DFT results

Q: What does PBEsol give for the (11-20) surface of PdNi (R-3m) (5.3 Å film)?
A: The surface energy γ is 2.11 J/m2.

Task: estimate the r²SCAN result for a (010)-oriented Pd3Rb2Se4 surface (Fddd) (film 5.5 angstroms in thickness).
Answer: avg. NN distance r_NN 2.622 angstrom, film thickness (nucleus to nucleus) 3.883 angstrom and smallest interatomic separation 2.369 angstrom

Q: What does PBE give for a neutral missing O atom (VO) in HgCs2O2 (I4/mmm) (-2% biaxial (001) strain, 25-atom supercell, elemental reference states)?
A: The formation energy is 2.05 eV.

Q: What does PET-OMat-S (machine-learned potential) give for Al6PAs2Sb3 (Pm)?
A: The incompressibility is 58 GPa.

Q: What does MACE-MPA-0 (machine-learned potential) give for a neutral Li interstitial in open-framework Si (Si24) (Cmcm) (36-atom cell, from the pure elements)?
A: The formation energy is -0.38 eV.

Q: What does PBEsol give for a (11-20)-oriented Al2GaIn2As5 surface (R3m) (film 8.3 angstroms in thickness)?
A: The avg. NN distance r_NN is 2.479 angstrom, the film thickness (nucleus to nucleus) is 7.093 angstrom and the smallest interatomic separation is 2.427 angstrom.

Q: What does HSE06@PBE give for a (001)-oriented table salt surface (film 11.2 angstroms in thickness)?
A: The ionisation energy is 7.73 eV.
Experiment gives NaCl (Fm-3m) an ionisation energy of 9 eV.

Q: What does PBEsol give for a (010)-oriented ZnHgCd3Te5 surface (Cm) (film 4.5 angstroms in thickness)?
A: The electron affinity χ is 3.44 eV.

Q: What does HSE06 give for a neutral missing Te atom (VTe) (site 5 of 6) in BiSb5Se3Te6 (Cm) (simulation box of 45 atoms)?
A: The calculated largest E_g near the Fermi energy is 0.523 eV and the calculated energy gap between occupied and unoccupied states is 0.523 eV.

Task: estimate the HSE06@PBE result for a 2D sheet of MoWO6 (Pmn2_1) (number of layers: 2).
Answer: calculated band gap 2.76 eV

Task: estimate the LDA result for a 2D sheet of 2H-tungsten telluride (1-layer slab).
Answer: energy of cleavage 0.24 J/m2

Q: What does LDA give for a neutral Se interstitial in WMoSe4 (P-6m2) (24-atom cell, from the pure elements) (remark: doubtful: it includes the strain energy of another functional's geometry)?
A: The formation energy is 2.91 eV.

Q: What does MACE-MPA-0+D3(BJ) (machine-learned potential) give for Hf3GeO8 (C2/m)?
A: The enthalpy of formation is -3.24 eV per atom.

Task: estimate the PW91 result for a (010)-oriented Mo2W3 surface (Fmmm) (film 4.5 angstroms in thickness) (remark: doubtful: it includes the strain energy of another functional's geometry).
Answer: surface energy γ 2.89 J/m2

Q: What does PBEsol give for AlBi2ScO6 (R3)?
A: The static dielectric constant ε_0 is 45.0.

Task: estimate the LDA result for the (110) surface of B2 PdCu (Pm-3m) (14.7 Å film).
Answer: calculated band gap 0.00 eV
As measured, bulk PdCu (Pm-3m) has a band gap of 0 eV (metallic, no gap).

Task: estimate the PBEsol result for a (101)-oriented ditantalum silicide surface (I4/mcm) (film 3.9 angstroms in thickness).
Answer: avg. NN distance r_NN 2.576 angstrom, film thickness (nucleus to nucleus) 2.371 angstrom and smallest interatomic separation 2.503 angstrom

Task: estimate the PBE result for the (101) surface of SrCo2As2 (I4/mmm) (11.3 Å film).
Answer: work function 4.21 eV

Task: estimate the PBE+D3(BJ) result for a sheet of PtPBr (P3m1) (1 layer) (remark: doubtful).
Answer: ionisation energy 5.52 eV

Task: estimate the PBE+D3(BJ) result for ReMo2TiS8 (Pmm2).
Answer: enthalpy of formation -0.93 eV per atom

Q: What does SevenNet-0 (machine-learned potential) give for Ga2In2As3N (Fmm2)?
A: The enthalpy of formation is -0.10 eV per atom.

Task: estimate the LDA result for a Ga dopant on a Ge site (GaGe) (site 2 of 3) in Ge3Si3N8 (Pm) (1 out of 6).
Answer: calculated largest E_g near the Fermi energy 3.509 eV and calculated energy gap between occupied and unoccupied states 0.000 eV

Q: What does PBE give for a (001)-oriented tetragonal rutile stannic oxide surface (film 9.7 angstroms in thickness)?
A: The surface energy γ is 1.73 J/m2.

Task: estimate the LDA result for a (11-20)-oriented Al2NP surface (P3m1) (film 3.5 angstroms in thickness).
Answer: ionisation energy 5.88 eV